DFT results

| Formula | Space group | System | experiment | Theory | Remark | Result |
|---|---|---|---|---|---|---|
| B4N3P | P3m1, No. 156 | - | - | LDA | - | DOS within ~0.2 eV of EF 0.076 states/eV per atom |
| HfC2 | P6/mmm, No. 191 | on the lattice of HfB2 | - | r²SCAN | - | mean NN distance 2.044 Å; avg. NN distance at the C site (3 neighbors) 1.811 Å |
| Cd2Ge2P3As | C2 | - | - | HSE | - | mean nearest-neighbour (NN) distance of cadmium for a coordination number of 4 2.588 Å |
| CdZn4STe4 | Imm2, No. 44 | - | - | MACE-MPA-0 (machine-learned potential) | - | formation energy per atom -0.54 eV/atom |
| LiY2C3O9F | P-6m2, No. 187 | - | - | GGA-PBEsol | - | static dielectric constant 15.2 |
| Sn2InN | R-3m, No. 166 | - | - | GGA-PBEsol | - | formation energy per atom 0.20 eV/atom |
| GaAl3As2Sb2 | P3m1 | +1.12% shear strain between [0001] and [11-20] | - | PET-OMat-S (machine-learned potential) | - | strain energy per atom 0.274 meV/atom; shear component of the stress tensor 0.293 GPa |
| InGa5As6 | P31m, No. 157 | +1.5% uniaxial strain along [11-20] | - | r²SCAN | - | minimum optical phonon frequency ω_min at the Γ point (imaginary modes negative) 56.14 cm^-1 |
| Sc6Ga2O | Fm-3m, No. 225 | - | - | PET-OMAD-S (machine-learned potential) | - | bulk modulus K 82 GPa |
| Zn2GeSiN4 | I-4, No. 82 | -3% biaxial strain in the (001) plane, other dimensions held | - | HSE | - | calculated Eg^dir 4.509 eV |
| TiSnO4 | I-4m2, No. 119 | - | - | optB88-vdW | - | max. Γ phonon freq. (computed cell) 754.9 cm^-1 |
| AlB2-type CrB2 | P6/mmm | - | volume 7.82 Å³/atom (diffraction) | TM | - | volume 7.6 Å³/atom |
| Sc3InAl2N6 | P3m1, No. 156 | - | - | PET-OMAD-S (machine-learned potential) | without LO-TO splitting | highest phonon wavenumber at q = 0 (without LO–TO splitting) 685 cm^-1 |
| 3R-InSe | - | -2% uniaxial strain along [1-100] | unstrained InSe (γ, R3m): band gap 1.29 eV | evGW@r2SCAN | - | calculated band gap 1.68 eV |
| Cu2CdSiSeTe3 | Cm, No. 8 | -1% uniaxial strain along [100] | - | r2SCAN+SOC | - | volume 26.4 Å³/atom |
| Pd2PtAu | P4/mmm | on the lattice of Pd2CoAu | - | EAM (force field) | - | minimum optical phonon frequency ω_min at the Γ point (imaginary modes negative) 81.30 cm^-1 |
| CoNiCu10 | C2/m | - | - | r2SCAN+rVV10 | - | formation energy per atom 0.05 eV/atom |
| Cu10SnGe | C2/m | at 3 GPa | - | r²SCAN | without LO-TO splitting | highest phonon wavenumber at q = 0 (without LO–TO splitting) 251 cm^-1 |
| AlNb2GaSb2 | P-4m2, No. 115 | - | - | r²SCAN | - | DOS within ~0.2 eV of EF 0.464 states/eV per atom |
| LaNi4Zn2 | I4/mmm, No. 139 | - | - | r²SCAN | - | volume 14.1 Å³/atom |
| RbAgSe | P4/nmm | - | - | LDA (VWN) | doubtful: the gap is so narrow that the bands may be inverted | effective mass of electrons 0.08 m0 |
| Au2Al | P6_3/mmc, No. 194 | - | Au2Al (phase not stated): formation enthalpy -25 kcal/mol (298 K) | PET-OMat-S (machine-learned potential) | - | formation energy per atom -0.27 eV/atom |
| HfNbSe4 | P2/m, No. 10 | - | - | r2SCAN+D3(BJ) | without LO-TO splitting | highest phonon wavenumber at q = 0 (without LO–TO splitting) 273 cm^-1 |
| VRh2 | Cmcm, No. 63 | - | - | r²SCAN | - | DOS within ~0.2 eV of EF 1.046 states/eV per atom |
| MgZn4Se4Te | Cm, No. 8 | - | - | r2SCAN+D3(BJ)-ATM | - | mean clamped-ion dielectric constant 6.196; direction-averaged n(0) 2.489 |
| Mn6AlGaN2 | Fm-3m, No. 225 | - | - | r²SCAN | - | formation energy per atom -0.37 eV/atom |
| In3NAs2 | P3m1, No. 156 | - | - | r²SCAN | - | length of lattice vector a 4.052 Å; cell parameter along the c axis 10.07 Å; density 5.894 g/cm³; mean NN distance 2.405 Å |
| Ta2V3Mn | R-3m, No. 166 | - | - | r2SCAN+rVV10 | - | volume 14.3 Å³/atom |
| epsilon-Ag3Sn | Pmmn | -1% biaxial strain in the (001) plane | - | r²SCAN | - | DOS within ~0.2 eV of EF 0.263 states/eV per atom; strain energy per atom 1.303 meV/atom; direction-averaged in-plane stress σip (positive for tension) -1.150 GPa |
| Al8As7N | F-43m, No. 216 | - | - | optB86b-vdW | doubtful: it includes the strain energy of another functional's geometry | mixing enthalpy with respect to F-43m AlAs and F-43m AlN 150.6 meV/atom |
| Nb2ZnC | P6_3/mmc, No. 194 | +2% biaxial strain in the (10-10) plane | - | GGA-PBEsol | - | DOS within ~0.2 eV of EF 0.369 states/eV per atom; strain energy per atom 10.76 meV/atom; direction-averaged in-plane stress σip (positive for tension) 5.756 GPa |
| Ag2GaAlO4 | Pmma, No. 51 | - | - | PET-OMAD-S (machine-learned potential) | - | minimum optical phonon frequency ω_min at the Γ point (imaginary modes negative) 40.90 cm^-1; orientation-averaged phonon thermal conductivity at room temperature 19.94 W/(m·K); directionally averaged lattice thermal conductivity at room temperature without isotope scattering 20.20 W/(m·K) |